How well do first-principles methods describe IrCuB (Fdd2)?

Volume
- calculated, a learned potential, on a structure that the potential relaxed and DFT didn't, by a learned potential, on a structure that it relaxed and DFT didn't: 11.61 Å³/atom
- measured: 11.74 Å³/atom (diffraction)